| compound | space group | system | method | remark | result | measured |
|---|---|---|---|---|---|---|
| rhombohedral ZnAs<sub>2</sub>Te | R3m, #160 | -0.5% biaxial strain in the (0001) plane | HSE06+D3 | - | calculated band-gap energy 0.8 eV | - |
| hexagonal Ba<sub>2</sub>PdNiSb<sub>2</sub> | P-6m2, #187 | - | PBEsol+SOC | - | total magnetic moment per atom 0.0 μB per atom | - |
| LiTaO3 | Pnma | at 3 GPa | PBEsol0 | - | calculated direct gap E<sub>g</sub>,dir 4.969 eV | LiTaO3 (R3c) at ambient pressure: smallest direct gap 4.9 eV (298 K) |
| monoclinic Sn<sub>6</sub>S<sub>5</sub> | C2/m, #12 | +1.6% uniaxial strain along [001] | PBEsol | - | average DOS within approximately ±0.4 eV of the Fermi level 0.309 states/eV per atom; E(ε) − E(0) 0.589 meV/atom; uniaxial tensile stress (negative in compression) 0.525 GPa | - |
| ferroelectric orthorhombic zirconia | - | -3% biaxial strain in the (010) plane | revTPSS | - | m<sub>e</sub>* 1.58 m_0 | - |
| γ-Ba<sub>4</sub>Ta<sub>2</sub>O<sub>9</sub> | P6<sub>3</sub>/m, #176 | - | PBEsol | - | volume 17 Å³ per atom | volume 17.83 Å³/atom (diffraction) |
| cubic TiTaFePt | F-43m, #216 | on the lattice of TiTaFeCo | PBEsol | - | average DOS within approximately ±0.2 eV of the Fermi level 1.113 states/eV per atom; mean carrier speed at the Fermi energy 3.528 10⁵ m/s; spin polarization near the Fermi level 3.06 %; single-crystal elastic constant C11 312.3 GPa; single-crystal elastic constant C12 356.3 GPa; single-crystal elastic constant C44 81.42 GPa | - |
| Pb3ZnSTe3 | R3m | - | LDA | doubtful: it includes the strain energy of another functional's geometry | formation energy -0.2 eV per atom | - |
| trigonal Zr<sub>3</sub>S<sub>2</sub>Se<sub>2</sub>Te<sub>2</sub> | P3m1, #156 | P3m1 order with 21% unlike pairs | rev-vdW-DF2 | - | volume 27 Å³ per atom | - |
| tetragonal MnFe<sub>2</sub>Al | I4/mmm, #139 | - | HSE06 | doubtful: the run may have ended in a false, metastable or unconverged electronic or spin state | maximum local spin moment 3.612 μB | - |
| rhombohedral MgSnCl<sub>6</sub> | R-3, #148 | - | GLLB-SC | - | orientationally averaged effective hole mass (harmonic average) 1.219 m_0 | - |
| rhombohedral Cd<sub>4</sub>Mg<sub>3</sub>S<sub>2</sub>Se<sub>5</sub> | R3m, #160 | +2.4% biaxial strain in the (11-20) plane, other dimensions held | PBEsol+D3 | - | calculated band-gap energy 0.0 eV | - |
| monoclinic ordered Ga<sub>0.375</sub>Al<sub>0.625</sub>N | Pm, #6 | Pm order with 50% unlike pairs | r2SCAN | - | formation energy -1.3 eV per atom | - |
| AlSr2NbO6 | P4/mmm | - | AM05 | - | m<sub>e</sub>* 0.39 m_0 | - |
| orthorhombic MgV<sub>2</sub>O<sub>5</sub> | Cmcm, #63 | +1.2% uniaxial strain along [001] | r2SCAN | doubtful | orientationally averaged effective hole mass (harmonic average) 5.327 m_0 | - |
| rhombohedral potassium hexafluorobromate (KBrF<sub>6</sub>) | R-3m, #166 | - | HSE06 | doubtful: it includes the strain energy of another functional's geometry | formation energy -1.4 eV per atom | - |